DFT results

Compound & Symmetry & Case & experiment & Method & Remark & Result \\
\hline
CuSiO₃ & Pmma, No. 51 & Li(Cu), 1 in 8 & - & HSE06 hybrid DFT & not the ground state & calculated gap between filled and empty levels 0.253 eV; net spin moment of the cell 6 μB; largest spin moment on one atom 0.773 μB \\
Mn₃Rb₂O₄ & P-1, No. 2 & Zn(Mn) (site 2 of 2), 1 in 12 & - & HSE06 hybrid DFT & not the ground state & calculated widest gap near the Fermi level 1.404 eV; calculated gap between filled and empty levels 1.404 eV; net spin moment of the cell 55 μB; largest spin moment on one atom 4.260 μB \\
In₄Cu & C2/m, No. 12 & neutral Cᵢ, 30-atom cell, In-rich & - & DFT (PBEsol) & - & formation energy 3.03 eV \\
RhIr₂ & P-3m1, No. 164 & (0001) surface, 6.6 Å film & - & DFT (PBEsol) & - & surface energy 2.64 J/m² \\
MnTiO₄ & Cccm, No. 66 & neutral V(Ti), 36-atom cell & - & r2SCAN meta-GGA & - & net spin moment of the cell 14 μB; largest spin moment on one atom 2.595 μB \\
TaSnSSe3 & Pm & sheet, 2 layers & - & HSE06+D3(BJ) & - & calculated band gap 0.00 eV \\
Pb₂Tl₂Se₃ & P-1, No. 2 & Sb(Pb), 1 in 8 & - & HSE06 hybrid DFT & - & calculated widest gap near the Fermi level 0.311 eV; calculated gap between filled and empty levels 0.000 eV \\
Hf3Co2Si2Ge & Cmc21 & - & - & r2SCAN meta-GGA & - & density 10.65 g/cm³; mean distance to the nearest neighbour 2.439 Å; lattice constant a 3.824 Å; lattice constant b 9.962 Å; lattice constant c 12.81 Å; mean distance from Si to its 9 nearest neighbours 2.630 Å \\
Ga₂RuCa & R-3m, No. 166 & (11-20) surface, 6.3 Å film & - & r2SCAN meta-GGA & - & surface energy 1.35 J/m² \\
TaCl4 & C2/m & neutral Cl vacancy (site 2 of 3), 40-atom cell, Cl-rich & - & r²SCAN+rVV10 & - & formation energy 3.63 eV \\
HfPd2In & P4/mmm & (110) surface, 9.5 Å film & - & r2SCAN meta-GGA & - & work function 4.24 eV \\
WTa₂TiN₄ & P3m1, No. 156 & (11-20) surface, 7.2 Å film & - & DFT (PBEsol) & - & density of states within about 0.2 eV of the Fermi level 0.579 states/eV per atom \\
AlCuZr & P-6m2, No. 187 & - & - & PET-MAD-S 1.6 (machine-learned potential) & - & formation energy -0.41 eV per atom \\
Cr2GaN & R3m & - & - & PBEsol+DMFT & - & largest lasting moment of a d shell in the paramagnet 0.968 μB; largest instantaneous moment of a d shell 2.200 μB; mass enhancement of the quasiparticles 2.029 \\
Sn₂FeHf₆ & P-62m, No. 189 & - & a = 7.901, c = 3.426 Å (polycrystal, powder X-ray diffraction) & r2SCAN meta-GGA & - & density 12.23 g/cm³; mean distance to the nearest neighbour 2.795 Å; lattice constant a 7.960 Å; lattice constant c 3.377 Å; mean distance from Hf to its 2 nearest neighbours 2.770 Å \\
AgYBaSe₃ & Cmcm, No. 63 & - & volume = 26.36 Å³/atom (diffraction) & r2SCAN meta-GGA & - & volume 27.2 Å³ per atom \\
Al₆GaP₃As₄ & P-1, No. 2 & neutral Ga(As) (next to 4 Al and 2 Ga), 28-atom cell & - & HSE06 hybrid DFT & - & density of states within about 0.4 eV of the Fermi level 0.235 states/eV per atom \\
CuNiPd & I4mm, No. 107 & - & - & DFT (PBEsol) & - & bulk modulus 196 GPa \\
PdN2O6 & - & neutral O vacancy (site 1 of 3) in a sheet, 36-atom cell, from the pure elements & - & DFT-LDA & doubtful: it includes the strain energy of another functional's geometry & formation energy 1.29 eV \\
YSeO3F & P21/c & H substituting for O (3-fold site), 1 in 12 & - & DFT (PBEsol) & - & substitution energy 4.36 eV \\
MgCa₄Ba & P4/mmm, No. 123 & Pb(Mg), 1 in 4 & - & HSE06 hybrid DFT & doubtful: it includes the strain energy of another functional's geometry & substitution energy -1.46 eV \\
hcp Cu & - & - & Cu (Fm-3m): volume = 11.49 Å³/atom (180 K, diffraction) & optB88-vdW & - & volume 11.8 Å³ per atom \\
InRh₂Nb₂Sb & I-42d, No. 122 & - & - & r2SCAN meta-GGA & - & hole mass (harmonic mean over directions) 0.294 m_e \\
ordered MoSe₀.₇₅Te₁.₂₅ & Pm, No. 6 & - & - & r²SCAN+rVV10 & - & calculated widest gap near the Fermi level 0.896 eV; calculated gap between filled and empty levels 0.896 eV \\
Sn₂AlNaO₆ & R3, No. 146 & - & - & DFT (PBEsol) & - & formation energy -2.08 eV per atom \\
Nb₅Ba₂O₉ & P4/mmm, No. 123 & Sb(Nb) (5-fold site), 1 in 10 & - & HSE06 hybrid DFT & - & substitution energy 5.26 eV \\
RuWTi₂ & P4/mmm, No. 123 & (110) surface, 6.5 Å film & - & HSE06 hybrid DFT & - & work function 4.58 eV \\
AuPd₂Pt & C2/m, No. 12 & - & - & EAM (force field) & - & bulk modulus 203 GPa \\
CuSrP & P-6m2, No. 187 & La(Sr), 1 in 8 & - & r2SCAN meta-GGA & - & lattice constant a 4.070 Å; lattice constant c 4.320 Å; mean distance from the doped site to its 12 nearest neighbours 3.170 Å; change in volume per atom -0.482 % \\
Ag6GeSO8 & I41/amd & Cd substituting for Ag (4-fold site), 1 in 12 & - & HSE06 hybrid DFT & - & calculated widest gap near the Fermi level 0.599 eV; calculated gap between filled and empty levels 0.000 eV \\
cubic Mg₂Ge & - & Sn(Mg), 1 in 32 & - & DFT (PBEsol) & - & substitution energy 1.27 eV \\
TiZrCSe & P6₃mc, No. 186 & neutral Ti(Zr), 32-atom cell & - & r²SCAN+SOC & - & density of states within about 0.4 eV of the Fermi level 0.295 states/eV per atom \\